Compound  Symmetry  System  Theory  Remark  Result  experimental value
tetragonal MoW₃O₁₂  P4mm  V_W⁰ (site 3 of 3), 32-atom simulation cell  PW91  doubtful: the moment doesn't fit the electron count, so bands are partly filled on this k-mesh  total spin moment ms of the cell 5.793 Bohr magnetons; maximum site-projected spin moment 1.503 Bohr magnetons  -
B1 MgO  -  -  HSE06@PBE  -  calculated widest DOS gap near the Fermi level EF 6.635 eV; calculated highest occupied to lowest unoccupied eigenvalue gap 6.635 eV  band gap 7.83 eV (rock salt)
cubic YGa₃N₄  P4̄3m  Zn_Y, sublattice concentration 1/4  PET-OMat-S (machine-learned potential)  -  ΔE_sub 2.88 eV  -
tetragonal RhCo(110)  P4/mmm  5.6 Å thin film  MACE-MPA-0 (machine-learned potential)  -  surface energy 2.34 J/m²  -
CsCl-type CsI  -  -  r2SCAN  doubtful: it includes the strain energy of another functional's geometry  ΔHf -1.90 eV/atom  formation enthalpy -351 kJ/mol (298 K, thermochemical tables)
BiSbSeTe₂  -  Sb_Bi⁰ (next to 3 Se and 3 Te) in a sheet, 20-atom simulation cell  HSE06@PBE  doubtful  CBM depth below vacuum 4.69 eV  -
cubic Ru₃Ta(111)  Pm3̄m  6.7 Å thin film  r2SCAN  doubtful: it includes the strain energy of another functional's geometry  surface energy 2.54 J/m²  -
tetragonal CeAsS  P4/nmm  -  PBE  -  lattice constant a 3.945 Å; unit-cell parameter c 8.457 Å; crystallographic density Dx 6.234 g/cm3; mean NN distance 2.842 Å; shortest interatomic distance 2.790 Å  -
Si4SnGe3  Pm  -  PET-OMAD-S (machine-learned potential)  -  alloy formation enthalpy from the Pm parent compounds SiGe and SiSn 14.11 meV/atom  -
FeNi3ZnAl3  P4mm  (110) surface, 4.1 Å film  SevenNet-0 (machine-learned potential)  -  surface energy 1.57 J/m²  -
2H-SiC  -  -  r2SCAN  -  calculated widest DOS gap near the Fermi level EF 2.652 eV; calculated highest occupied to lowest unoccupied eigenvalue gap 2.652 eV  band gap 3.35 eV (2H, indirect)
rhombohedral Al₅AsSb₄  R3m  -  PBEsol  -  lowest zone-centre optic mode frequency (negative when imaginary) 37.27 cm⁻¹  -
monoclinic MoWSi₄  C2/m  -  PBE  -  volume 13.6 Å3/atom  -
Zr3ScB2C4  Amm2  -  PET-OMAD-S (machine-learned potential)  -  B0 175 GPa  -
FeB-type HfSi(100)  Pnma  3.4 Å thin film  r2SCAN  -  workfunction 3.10 eV  -
Hf6CN5  C2/m  -  AM05  -  electronic DOS in a window of about ±0.4 eV centered on the Fermi energy 0.255 states/eV per atom  -
LaAuO2  R-3m  (11-20) surface, 7.8 Å film  MS2  -  CBM depth below vacuum 1.82 eV  -
monoclinic MoW₂GeSi₅  Cm  Ge_Si⁰ (next to 1 Mo, 5 Si and 4 W), 27-atom simulation cell  r2SCAN  -  electronic DOS in a window of about ±0.4 eV centered on the Fermi energy 0.113 states/eV per atom  -
orthorhombic Si₄C₃Ge  Amm2  Ge_C⁰ (site 2 of 2), 32-atom simulation cell  PBEsol  -  electronic DOS in a window of about ±0.4 eV centered on the Fermi energy 0.138 states/eV per atom  -
hexagonal WHfN₂  P6̄m2  Cl_N, sublattice concentration 1/18  r2SCAN  -  lattice constant a 2.955 Å; unit-cell parameter c 5.928 Å; avg. dopant–NN distance (6 neighbors) 2.370 Å; change in average atomic volume 2.330 %  -
GaAs  P3m1  P substituting for As, 1 in 18  r2SCAN  -  lattice constant a 3.982 Å; unit-cell parameter c 6.568 Å; avg. dopant–NN distance (4 neighbors) 2.384 Å; change in average atomic volume -0.951 %  -
KF  Fm-3m  (001) surface, 15.9 Å film  SCAN  -  CBM depth below vacuum 0.33 eV  -
rutile VO₂(100)  P4₂/mnm  9.2 Å thin film  SevenNet-0 (machine-learned potential)  -  surface energy 0.64 J/m²  -
NbWSe4  P-6m2  neutral Se vacancy (next to 3 W), 24-atom cell  rev-vdW-DF2  doubtful  electronic DOS in a window of about ±0.4 eV centered on the Fermi energy 0.492 states/eV per atom  -
trigonal MoTaCN  P3m1  -  PBEsol  -  volume 10.5 Å3/atom  -
orthorhombic NiTiSi₂(100)  Pmn2₁  3.8 Å thin film  PET-OMat-S (machine-learned potential)  -  surface energy 1.43 J/m²  -
trigonal Zn₃S₂Se  P3m1  -  PBEsol  -  lattice constant a 3.850 Å; unit-cell parameter c 9.441 Å; crystallographic density Dx 4.647 g/cm3; mean NN distance 2.335 Å; shortest interatomic distance 2.312 Å  -
trigonal Ge₄SnC₃  P3m1  V_C⁰ (site 3 of 3), 32 atoms per supercell, pure elements as reference  SevenNet-0 (machine-learned potential)  -  defect formation energy -0.20 eV  -
wurtzite MgTe  P6₃mc  V_Mg⁰, 36-atom simulation cell  r2SCAN  -  mean outward displacement of first-shell atoms from the defect site -0.050 Å; displacement d_max of the most displaced host atom 0.147 Å  -
3R-WS₂  -  freestanding sheet, 2 monolayers  HSE06  -  calculated bandgap energy 1.98 eV  WS2 (3-layer polytype, R3m): optical gap 1.7 eV (nanostructure, 2 layers, photoluminescence)
cubic ScN  -  Gd_Sc, sublattice concentration 1/16  PBE  -  total spin moment ms of the cell 6.997 Bohr magnetons; maximum site-projected spin moment 6.731 Bohr magnetons  -
monoclinic Al₂GaInSe₂S₄  Pm  -  r²SCAN+D3(BJ)  doubtful: it includes the strain energy of another functional's geometry  alloy formation enthalpy from the Pm parent compounds InGaAl₂Se₆ and InGaAl₂S₆ 11.09 meV/atom  -